Computed values

oldhamite (CaS) by PBE+D3 → directionally averaged hole effective mass (harmonic mean) 0.495 m₀
KLaZr2O6 (Pmm2, #25) by PBEsol → enthalpy of formation -3.31 eV atom⁻¹
kalsilite (KAlSiO4) (P6_3, #173), -3% biaxial strain parallel to (11-20), zero out-of-plane strain by PET-OMAD-S (machine-learned potential) → energy difference ΔE with respect to the unstrained lattice 14.61 meV atom⁻¹, average in-plane stress (tensile positive) -5.653 GPa
Au2Ag3Pd3In2 (Pm, #6), ordered, space group Pm, 42% unlike pairs by PBEsol → theoretical density 12.38 g/cm3, average nearest-neighbor distance 2.759 Å, unit-cell edge length a 5.210 Å, cell length b 2.951 Å, unit cell dimension c 11.21 Å, lattice angle β of the conventional cell 99.52 deg
InPS4 (I-4, #82), (001) biaxial strain, ε = +1% by LDA → mean atomic volume 22.6 Å3/atom [observed: unstrained InPS4 (I-4): volume 23.87 Å³/atom (diffraction)]
AlNbO4 (P-4m2, #115) by r2SCAN → mean atomic volume 9.8 Å3/atom
AuInSeTe (P3m1, #156) by SevenNet-l3i5 (machine-learned potential) → Hill-averaged shear modulus G_H 6.49 GPa, E_Hill 18.55 GPa, elastic stiffness constant C11 60.49 GPa, elastic stiffness constant C12 39.24 GPa, elastic stiffness constant C13 30.36 GPa, elastic stiffness constant C33 75.85 GPa
ScAsSe2Te (R3m, #160), same cell size and shape as ScSbSe2Te by PBE+D3(BJ) (remark: without LO-TO splitting) → highest optical phonon frequency at Γ 254 cm⁻¹
TbFe10Si2 (Immm, #71) by PBE → mean atomic volume 12.6 Å3/atom
CoPdSi2 (P2_1, #4), (001) biaxial strain, ε = -4.5% by revTPSS → N(E) within ~0.2 eV of E_F 0.386 states/eV per atom
Sn2Ge3Te5 (C2/m, #12), (001) biaxial strain, ε = +1% by PBEsol → mean atomic volume 28.2 Å3/atom
FeCoPd2 (Fm-3m) by PBEsol → lowest zone-center optical phonon frequency (negative if imaginary) 140.0 cm⁻¹
Ni2NBr (P3m1) by PBE → N(E) within ~0.2 eV of E_F 1.009 states/eV per atom
Al2CS (R3m), +2% uniaxial strain along [11-20] by optB86b-vdW → energy difference ΔE with respect to the unstrained lattice 3.501 meV atom⁻¹, applied uniaxial stress (σ > 0 for tension) 3.606 GPa
BaAl2HfO6 (P4/mmm, #123), under 6 GPa pressure by PET-OMAD-S (machine-learned potential) (remark: without LO-TO splitting) → highest optical phonon frequency at Γ 895 cm⁻¹
Ag3ScF2Cl4 (I4/mmm, #139) by PET-MAD-S 1.6 (machine-learned potential) → lowest zone-center optical phonon frequency (negative if imaginary) -49.38 cm⁻¹